{"formula": "Na2HgO2", "sg": "I4/mmm", "xc": "r2SCAN+rVV10", "bulk modulus [GPa]": 54}
{"formula": "TiWP₂", "sg": "P6₃/mmc", "xc": "r2SCAN", "bulk modulus [GPa]": 190}
{"formula": "TiTaNb", "sg": "I4mm", "xc": "PBE", "bulk modulus [GPa]": 147}
{"formula": "MgSn₇", "sg": "Fm3̄m", "xc": "PBE", "bulk modulus [GPa]": 46}
{"formula": "ZnWTeO₆", "sg": "P2₁2₁2", "xc": "r2SCAN", "bulk modulus [GPa]": 63}
{"formula": "Ni₂ZnB", "sg": "Amm2", "xc": "r2SCAN", "bulk modulus [GPa]": 190}
{"formula": "KGdO₂", "sg": "R3̄m", "xc": "r2SCAN", "bulk modulus [GPa]": 84}
{"formula": "NaBeBO₃", "sg": "P2₁/c", "xc": "r2SCAN+rVV10", "bulk modulus [GPa]": 70}
{"formula": "CoUO₄", "sg": "Imma", "xc": "r2SCAN+U", "bulk modulus [GPa]": 115}
{"formula": "β-BaZrF₆", "xc": "r2SCAN", "bulk modulus [GPa]": 69}
{"formula": "U₂Cr", "sg": "P6/mmm", "case": "spin-unpolarized", "xc": "r2SCAN", "bulk modulus [GPa]": 199}
{"formula": "Au2PbP2", "sg": "Cmcm", "xc": "r2SCAN", "bulk modulus [GPa]": 92}
{"formula": "YCd₂", "sg": "Cmmm", "xc": "r2SCAN", "bulk modulus [GPa]": 56}
{"formula": "LuZrIrZn", "sg": "P4/nmm", "xc": "r2SCAN", "bulk modulus [GPa]": 125}
{"formula": "RbKGa₃", "sg": "I4/mmm", "xc": "r2SCAN", "bulk modulus [GPa]": 25}
{"formula": "Cs₂NaYBr₆ double perovskite", "xc": "PBE", "bulk modulus [GPa]": 15}
{"formula": "CaAu₅Si", "sg": "P4/mmm", "xc": "r2SCAN", "bulk modulus [GPa]": 105}
{"formula": "C40 VSi₂", "sg": "P6₄22", "lab value": "bulk modulus = 167.2 GPa (single crystal, Hill average of measured single-crystal elastic constants)", "xc": "PBE", "bulk modulus [GPa]": 175}
{"formula": "Li₂ZnO₂", "sg": "R3̄m", "xc": "r2SCAN", "bulk modulus [GPa]": 63}
{"formula": "LaNi₂Sn₂", "sg": "P2₁/m", "case": "spin-unpolarized", "xc": "r2SCAN", "bulk modulus [GPa]": 101}
{"formula": "BeB₂", "sg": "P6₃/mmc", "lab value": "BeB2 (phase not stated): bulk modulus = 163 GPa (ceramic, contains small amount of Be2B, density 2.25 g/cm3)", "xc": "PBE", "bulk modulus [GPa]": 222}
{"formula": "KCaGa₂Sn₂", "sg": "P6₃/mmc", "xc": "r2SCAN", "bulk modulus [GPa]": 33}
{"formula": "Ta5W2Re2Sn", "sg": "R-3m", "xc": "r2SCAN", "bulk modulus [GPa]": 252}
{"formula": "V₂Rh₃Ir₃", "sg": "R3̄m", "xc": "r2SCAN", "bulk modulus [GPa]": 316}